| compound | symmetry | case | theory | remark | result | observed |
|---|---|---|---|---|---|---|
| BN | P-6m2 | sheet, 2 layers | HSE06@PBE | - | theoretical bandgap 5.71 eV | BN (P-6m2): optical gap = 6.15 eV (nanostructure, 1 layer, 4 K, deep-UV reflectance contrast) |
| Cu2Sb | P4/nmm | (001) surface, 12.3 Å film | MACE-MPA-0 (machine-learned potential) | - | specific surface energy 0.35 J m⁻² | - |
| CsF2H | I4/mcm | - | PBE+D3 | - | E_f -2.52 eV atom⁻¹ | formation enthalpy = -923.9 kJ/mol, or -2.394 eV/atom (298.15 K, evaluated thermochemical table) |
| In4AsPSb2 | Pm | - | DFT (PBEsol) | - | volume 30.6 Å³ per atom | - |
| Pt3SSe5 | P3m1 | Sb_Se center (site 3 of 5), doped with 20% antimony | rev-vdW-DF2 | - | density of states within about 0.4 eV of the Fermi energy 0.308 states/eV per atom | - |
| baddeleyite-type NNbO | P21/c | - | RPBE | doubtful: it includes the strain energy of another functional's geometry | E_f -1.57 eV atom⁻¹ | - |
| ordered NbAs0.5P0.5 | Imm2 | (0 1 0) face, 5.1 Å thick film | DFT-LDA | doubtful: it includes the strain energy of another functional's geometry | specific surface energy 2.96 J m⁻² | - |
| Ba2O6TiZr | Fm-3m | vanadium substitutional on zirconium, 1/4 substitution | PBE0 | doubtful | theoretical largest energy gap near the Fermi level 3.286 eV | undoped Ba2O6TiZr (alloy, Pm-3m): band gap = 3.3 eV (diffuse reflectance) |
| MoSSe | P-6m2 | - | r2SCAN+rVV10 | - | theoretical largest energy gap near the Fermi level 0.734 eV; theoretical HOMO-LUMO energy gap ΔEHL 0.734 eV | MoSSe (P3m1): band gap = 1.96 eV (film, 1 layer, 13 K, scanning tunnelling spectroscopy) |
| alpha-GeS | - | free-standing 2D crystal, 2 monolayers | PBE0@PBE | - | theoretical min. direct gap 2.796 eV | bulk GeS (Pnma): smallest direct gap = 1.59 eV (single crystal, 295 K, photoreflectance) |
| Ta2TiC3 | I4/mmm | (110) surface, 8.8 Å film | DFT (PBEsol) | - | theoretical bandgap 0.00 eV | - |
| AgCrSe2 | R3m | (11-20) face, 7.5 Å thick film | DFT (PBE) | - | specific surface energy 0.45 J m⁻² | - |
| ordered GaAs0.2Sb0.8 | Cm | - | DFT (PBEsol) | - | θD from the mean sound velocity 265.7 K | - |
| CHf4N3 | Cmmm | V_N⁰ center (site 2 of 2), 32 atoms/cell | r2SCAN meta-GGA | - | density of states within about 0.4 eV of the Fermi energy 0.267 states/eV per atom | - |
| BiMn | P63/mmc | (10-10) face, 3.7 Å thick film | DFT (PBE) | - | specific surface energy 0.57 J m⁻² | - |
| NaFeO2 | P41212 | neutral Li interstitial, 32-atom cell | DFT (PBEsol) | doubtful | total spin moment per cell 0.359 μB; largest single-site spin moment (m_max) 3.467 μB | - |
| MoNbSe8W2 | Pmm2 | O_i⁰ center, 24 atoms/cell | PBE+D3(BJ) | - | density of states within about 0.4 eV of the Fermi energy 0.088 states/eV per atom | - |
| SSeZr | P-3m1 | free-standing 2D crystal, number of layers: 1 | PBE+D3(BJ) | doubtful | ionisation energy 6.49 eV | - |
| ferroelectric LiTaO3 | R3c | - | HSE06@PBE | - | theoretical bandgap 5.58 eV | optical gap = 4.64 eV (single crystal, optical absorption) |
| Ta2GaAl | Pmmm | (110) surface, 7.0 Å film | DFT (PBEsol) | - | density of states within about 0.2 eV of the Fermi energy 0.572 states/eV per atom | - |
| STi | P63/mmc | (10-10) face, 8.5 Å thick film | DFT (PBE) | - | average nearest-neighbour interatomic distance 2.400 angstrom; distance between the top and bottom atomic planes of the slab 7.543 angstrom; shortest interatomic distance 2.338 angstrom | - |
| TaPbSe2 | P-6m2 | (11-20) surface, 10.2 Å film | AM05 | doubtful: it includes the strain energy of another functional's geometry | specific surface energy 0.92 J m⁻² | - |
| ordered W0.5Mo0.5Te2 | Cm | - | PBE+D3(BJ) | - | hole effective mass (harmonic mean over directions) 1.438 m_e; GH 36.07 GPa; VRH Young's modulus 86.47 GPa; Poisson's ratio (Voigt–Reuss–Hill average) 0.199 | - |
| InP | - | - | DFT (PBEsol) | - | unit-cell edge length a 5.879 angstrom | a = 5.868 Å (zincblende, 77 K) |